Simulation summary

TlAlSb₂ (space group P4̄m2), +3% [100]/[001] shear strain | PBE0 (remark: doubtful: the k-mesh, or the interpolation on it, may be too coarse) | calculated minimum direct band gap 0.902 eV
wurtzite gallium(III) phosphide, uniaxial strain ∥ [0001]: -1.6% | GW (G0W0 from PBE) | calculated minimum direct band gap 1.875 eV; vs observed: GaP (P63mc): band gap 2.19 eV (nanostructure, film, 10 K, photoluminescence excitation)
3C-silicon carbide (space group F4̄3m), under biaxial strain of +1% in the (001) plane | HSE06@PBE | calculated minimum direct band gap 5.706 eV; vs observed: unstrained SiC (3C, F-43m): smallest direct gap 6.0 eV (298 K)
PbMgSe₂ (space group P3m1), under 2 GPa pressure | r²SCAN | calculated minimum direct band gap 1.617 eV
lithium disilicate (Li₂Si₂O₅) (space group Ccc2) | PW91 | calculated minimum direct band gap 5.404 eV
Janus SnSSe (space group P3m1) | HSE | calculated minimum direct band gap 1.847 eV
NaCdHBr₂ (space group Pmmm), cell parameters taken from NaZnHBr₂ | HSE06@PBE | calculated minimum direct band gap 3.581 eV
Cu₂Ga₂SSe₃ (space group C2) | RPBE | calculated minimum direct band gap 0.229 eV; vs observed: CuGaS0.5Se1.5 (alloy, I-42d): optical gap 1.67 eV (absorption)
Al₄TeSeS₂ (space group P3m1), cell parameters taken from Ga₄TeSeS₂ | HSE06@PBE | calculated minimum direct band gap 2.042 eV
vacancy-ordered double perovskite cesium hexachlorotellurate, -1.5% strain along [110], no Poisson relaxation | HSE06@PBE | calculated minimum direct band gap 3.597 eV
HfZr₂TiO₈ (space group Cmm2) | PW91 | calculated minimum direct band gap 2.686 eV
hexagonal diamond Si (space group P63/mmc), +0.8% uniaxial strain along [0001] | r²SCAN | calculated minimum direct band gap 1.460 eV; vs observed: unstrained Si (phase not stated): smallest direct gap 3.4 eV (4.2 K, at the Γ point)